Crystal; Space group; Theory; Remark; Bulk modulus K [GPa]; lab value
Ba2TiMnO6; Fm-3m; PBEsol; not the ground state; 181; -
Hf2V3Pt; R-3m; MACE-MPA-0 (machine-learned potential); -; 171; -
Zn2Ge2PAs3; C2; MACE-MPA-0 (machine-learned potential); -; 67; -
WC-type RuB; -; PBEsol; -; 334; bulk modulus = 261 GPa (powder)
Zr2MoPt; Fm-3m; PET-OMAD-S (machine-learned potential); -; 169; -
Y2AgSn; P4/mmm; PET-OMAD-S (machine-learned potential); -; 64; -
Ba4AsSe2Br; P2/m; PBEsol; -; 35; -
GaSb2BP4; Pm; PBEsol; -; 41; -